Computed values

With MACE-MPA-0 (machine-learned potential), we obtain for HfZrTi₂S₈ (Cmm2) (-1% biaxial strain in the (001) plane) an average volume per atom of 21 Å^3/atom.

Calculations on MnFe₂Ni₉ (Cmmm) with r2SCAN yield a magnetic moment of 1.3 μB per atom.

With PBE, we obtain for CuBiTe2 (R3m) (at 4 GPa) a D_calc of 8.431 g cm⁻³, a mean nearest-neighbour (NN) spacing of 2.819 angstrom and a mean bond length between the Bi site and its 7 nearest neighbours of 3.044 angstrom.

Calculations on In₂AlAsSb₂ (I4̄m2) with optB88-vdW yield a bulk elastic modulus of 44 GPa.

With LDA, we obtain for Ga₄C (P4̄3m) a formation energy from the elements of 0.5 eV/atom.

With r2SCAN, we obtain for Al₂Ta₃C₅ (C2/m) a DOS near E_F (about ±0.2 eV) of 0.164 states/eV per atom.

Calculations on AlB2-type ZrB₂ (-3.6% biaxial strain in the (0001) plane) with rSCAN yield an average volume per atom of 10 Å^3/atom. Measurements on unstrained ZrB2 (P6/mmm) find a volume of 10.18 Å³/atom (diffraction).

Calculations on Pb₂SrHfO₆ (Fm3̄m) with PBEsol yield an average volume per atom of 16 Å^3/atom.

Calculations on InGaO₃ (R32) (+0.5% biaxial strain in the (0001) plane) with PET-OMat-S (machine-learned potential) yield an average volume per atom of 12 Å^3/atom. Experimentally, unstrained InGaO3 (P63/mmc) has a volume of 11.42 Å³/atom (diffraction).

Calculations on CsInClBr (P4mm) with PBEsol yield an electron effective mass of 0.32 m₀.

With PBEsol, we obtain for EuMnCoAs₂ (I4̄m2) (-1.2% uniaxial strain along [110]) a length of lattice vector a of 3.906 angstrom, a c lattice constant of 10.63 angstrom, a D_calc of 8.510 g cm⁻³, a mean nearest-neighbour (NN) spacing of 2.455 angstrom, a distance from europium to the closest atom in its first coordination shell of 3.110 angstrom and a distance from Eu to its farthest first-shell neighbor of 3.299 angstrom.

Calculations on Zr₄TaNbMo₂N₈ (Fmm2) with PBEsol yield a distance from Nb to its farthest first-shell neighbor of 2.200 angstrom.